{"compound": "dimanganese arsenide (Mn2As)", "space_group": "P4/nmm, no. 129", "system": "ε_[100] = +2%, uniaxial", "method": "r2SCAN meta-GGA", "net magnetization [μ_B/atom]": 2.49}
{"compound": "nickel metasilicate (NiSiO3)", "space_group": "R-3, no. 148", "system": "ε_[0001] = -0.75%, uniaxial", "method": "SCAN", "net magnetization [μ_B/atom]": 0.40}
{"compound": "RuTi3", "space_group": "Fm-3m, no. 225", "method": "SCAN", "net magnetization [μ_B/atom]": 0.73}
{"compound": "B2 CoTi", "method": "MVS", "net magnetization [μ_B/atom]": 0.46}
{"compound": "HfO4V2", "space_group": "I41/amd, no. 141", "method": "r2SCAN+D3(BJ)", "net magnetization [μ_B/atom]": 0.00}
{"compound": "GaIr2Mn", "space_group": "P4/mmm, no. 123", "method": "r2SCAN meta-GGA", "net magnetization [μ_B/atom]": 1.00}
{"compound": "Co2GeNiSi2", "space_group": "P4mm, no. 99", "system": "fixed RuCo2GeSi2 cell", "method": "r2SCAN meta-GGA", "net magnetization [μ_B/atom]": 0.29}
{"compound": "BrClF2KTi", "space_group": "I4/mmm, no. 139", "method": "DFT (PBEsol)", "net magnetization [μ_B/atom]": 0.17}
{"compound": "NiPtRh10", "space_group": "I4/mmm, no. 139", "method": "rVV10", "net magnetization [μ_B/atom]": 0.08}
{"compound": "MnGe", "space_group": "P6/mmm", "system": "on the lattice of MnSn", "method": "r2SCAN meta-GGA", "net magnetization [μ_B/atom]": 1.73, "expt.": "unstrained MnGe (cubic B20 (FeSi type), P213): saturation moment per atom 1 μB (ceramic, high-field magnetisation)"}
{"compound": "CuZn2As2O8", "space_group": "P-1", "method": "TPSSh", "net magnetization [μ_B/atom]": 0.08}
{"compound": "CoNi3", "space_group": "R-3m, no. 166", "method": "DFT-LDA", "net magnetization [μ_B/atom]": 0.84, "expt.": "Co0.25Ni0.75 (alloy, Fm-3m): saturation moment per atom 0.89 μB"}
{"compound": "Fe4HfPd", "space_group": "F-43m, no. 216", "system": "+4.5% shear, axes [110] and [001]", "method": "HSE06 hybrid DFT", "net magnetization [μ_B/atom]": 1.74}
{"compound": "CrGa2S4", "space_group": "P-3m1", "system": "+1.5% biaxial strain in the (0001) plane, other dimensions held", "method": "r2SCAN meta-GGA", "net magnetization [μ_B/atom]": 0.55}
{"compound": "MnBi2O6", "space_group": "P-31m", "method": "r2SCAN meta-GGA", "remark": "not the ground state", "net magnetization [μ_B/atom]": 0.32}
{"compound": "AlFeO4", "space_group": "P21/c, no. 14", "method": "HSE12s", "remark": "not the ground state", "net magnetization [μ_B/atom]": 0.50}